Computed values

cubic SrF$_{2}$, Pnma starting geometry by r²SCAN (remark: doubtful: a label or description may not fit the structure that was computed) -> calculated E$_{g}$ 7.56 eV
La2Pd2GeAs (P-6m2) by GGA-PBEsol -> lowest Γ-point phonon frequency excluding acoustic modes (imaginary reported as negative) 18.48 1/cm, phonon-limited basal-plane resistivity at 300 K 66.24 micro-ohm cm, phonon-limited resistivity along the c axis at 300 K 236.2 micro-ohm cm, electron-phonon coupling constant λ 0.689, electron MFP at 300 K 3.163 nm
rhombohedral Cd3 Mg1 S2 Se2 (R3m, no. 160) by r2SCAN+D3(BJ)-ATM -> harmonic mean of the directional hole effective masses 0.411 m_e
rhombohedral LaNiCuGa intermetallic (R3m, no. 160), uniaxial strain ∥ [1-100]: +3% by r²SCAN -> volume per atom 19.1 Å^3/atom
rhombohedral manganese silicide (Mn$_{5}$Si) (R32, no. 155) by GGA-PBEsol -> C13 172.1 GPa, C33 476.5 GPa, C44 12.84 GPa, maximum local spin moment 0.297 μ_B, isotropic Poisson ratio (VRH) 0.435
V10NiPt (P-1) by LDA -> mean density of states in a window of roughly ±0.4 eV centred on E$_{F}$ 1.011 states/eV per atom
KTiF2BrCl (I4/mmm) by SevenNet-0 (machine-learned potential) -> v$_{t}$ (polycrystal) 2.458 km s⁻¹, Debye temperature (elastic) 289.2 K
monoclinic In1 Si1 Te3 (C2/m, no. 12) by rVV10 -> volume per atom 32.7 Å^3/atom
rhombohedral Ca1 Cl1 Mg1 Sb1 (R-3m, no. 166) by PET-OMAD-S+D3(BJ) (machine-learned potential) (remark: without LO-TO splitting) -> maximum zone-center phonon frequency (no LO-TO splitting) 267 1/cm
hexagonal Au1 C2 Hf4 Si1 (P-6m2, no. 187) by PET-MAD-S 1.6 (machine-learned potential) -> modulus of rigidity (Hill average) 72.85 GPa, aggregate Young's modulus Y (VRH) 188.7 GPa, C11 258.3 GPa, C12 90.23 GPa, C13 119.5 GPa, C33 207.6 GPa
trigonal PdAuIn$_{2}$ intermetallic (P-3m1, no. 164), +3% biaxial strain parallel to (0001), zero out-of-plane strain by GGA-PBEsol -> lowest Γ-point phonon frequency excluding acoustic modes (imaginary reported as negative) 77.13 1/cm
K2NaLuF6 (I4/m) by r2SCAN+SOC -> calculated E$_{g}$ 5.73 eV
Ag3AuTe2 (R32) by r²SCAN -> harmonic mean of the directional hole effective masses 0.809 m_e
rhombohedral potassium iridium sulfide (KIrS$_{2}$) (R-3m, no. 166) by r²SCAN -> volume per atom 23.8 Å^3/atom
2H-SnS$_{2}$ (P-3m1, no. 164), +1.6% biaxial strain parallel to (10-10), zero out-of-plane strain by BEEF-vdW -> calculated E$_{g}$ 1.54 eV; vs expt.: unstrained SnS2 (2H polytype, hexagonal layered, P-3m1): band gap = 2.48 eV (single crystal, 0 K, FTIR optical absorption)
monoclinic osmium indium oxide (OsInO$_{4}$) (P2$_{1}$/c, no. 14) by GGA-PBEsol -> isotropic Poisson ratio (VRH) 0.325, v$_{L}$ (polycrystal) 5.869 km s⁻¹, v$_{t}$ (polycrystal) 2.990 km s⁻¹, Debye temperature (elastic) 439.1 K